With r²SCAN+D3(BJ), we obtain for Ba6O5F (C2/m) an E<sub>form</sub> of -2.9 eV atom⁻¹.

With HSE06 hybrid DFT, we obtain for Al<sub>4</sub>As<sub>2</sub>InSb<sub>3</sub> (No. 160) an E<sub>form</sub> of -0.3 eV atom⁻¹.

Calculations on La<sub>2</sub>Se<sub>5</sub>Sn (No. 55) with DFT (PBEsol) yield an E<sub>form</sub> of -1.4 eV atom⁻¹.

Calculations on MoO<sub>8</sub>ReV (No. 156) with vdW-DF2 yield an E<sub>form</sub> of -2.3 eV atom⁻¹.

With r²SCAN+rVV10, we obtain for hafnium molybdate (HfMo<sub>2</sub>O<sub>8</sub>) (No. 164) an E<sub>form</sub> of -2.6 eV atom⁻¹.

With DFT (PBEsol), we obtain for Au4Cu2Zn3 (C2/m) an E<sub>form</sub> of -0.2 eV atom⁻¹.

Calculations on Ta<sub>3</sub>VW<sub>4</sub> (No. 123) with r2SCAN meta-GGA yield an E<sub>form</sub> of -0.1 eV atom⁻¹.

Calculations on S<sub>3</sub>SrY<sub>2</sub> (No. 164) with MS-B86bl (remark: doubtful: it includes the strain energy of another functional's geometry) yield an E<sub>form</sub> of -2.0 eV atom⁻¹.

With r²SCAN+SOC, we obtain for Ge<sub>4</sub>Mo<sub>3</sub>Zr<sub>2</sub> (No. 14) (remark: doubtful: it includes the strain energy of another functional's geometry) an E<sub>form</sub> of -0.5 eV atom⁻¹.

Calculations on FeCo3Rh4As8 (Cm) with DFT (PBEsol) yield an E<sub>form</sub> of -0.4 eV atom⁻¹.

With HSE06 hybrid DFT, we obtain for bismuth indate (BiInO<sub>3</sub>) (No. 62) an E<sub>form</sub> of -1.3 eV atom⁻¹.

Calculations on CdAt2 (P-3m1) with r²SCAN+D3(BJ) yield an E<sub>form</sub> of -0.8 eV atom⁻¹.

As measured, Bi2WO6 (Pca21) has a formation enthalpy of -1441 kJ/mol (oxide-melt solution calorimetry). With SCAN, we obtain for bismuth tungstate (Bi<sub>2</sub>WO<sub>6</sub>) (No. 41) (remark: doubtful: it includes the strain energy of another functional's geometry) an E<sub>form</sub> of -1.8 eV atom⁻¹.

Calculations on TaRh (Pmma) with r²SCAN+rVV10 (remark: doubtful: it includes the strain energy of another functional's geometry) yield an E<sub>form</sub> of -0.5 eV atom⁻¹.

Calculations on Mg4In3 (Immm) with DFT (PBEsol) yield an E<sub>form</sub> of -0.1 eV atom⁻¹.

Calculations on Al<sub>3</sub>Ge<sub>2</sub>NiY<sub>3</sub> (No. 189) with HSE06 hybrid DFT (remark: doubtful: it includes the strain energy of another functional's geometry) yield an E<sub>form</sub> of -0.8 eV atom⁻¹.

Calculations on IrGaGe2 (Cmcm) with OFR2 (remark: doubtful: it includes the strain energy of another functional's geometry) yield an E<sub>form</sub> of -0.2 eV atom⁻¹.

With WC, we obtain for Al<sub>2</sub>Ge<sub>2</sub>O<sub>7</sub> (No. 15) (remark: doubtful: it includes the strain energy of another functional's geometry) an E<sub>form</sub> of -2.3 eV atom⁻¹.

With HSE06 hybrid DFT, we obtain for Cu<sub>4</sub>Ge (No. 125) an E<sub>form</sub> of 0.1 eV atom⁻¹.

With rVV10, we obtain for a sheet of Ta2BSe2 (R-3m) (1 layer) an E<sub>form</sub> of -0.7 eV atom⁻¹.

With PET-OMat-S (machine-learned potential), we obtain for SnTiZr (No. 139) an E<sub>form</sub> of -0.5 eV atom⁻¹.

With DFT (PBEsol), we obtain for O<sub>8</sub>SiSrV<sub>2</sub> (No. 147) an E<sub>form</sub> of -2.7 eV atom⁻¹.

Calculations on a freestanding sheet of Cl<sub>2</sub>HTl (No. 11) (1 layer) with DFT (PBEsol) (remark: doubtful: it includes the strain energy of another functional's geometry) yield an E<sub>form</sub> of -0.8 eV atom⁻¹.

With HSE06 hybrid DFT, we obtain for wurtz-stannite AgCd2GaSe4 (Pmn21) an E<sub>form</sub> of -0.7 eV atom⁻¹.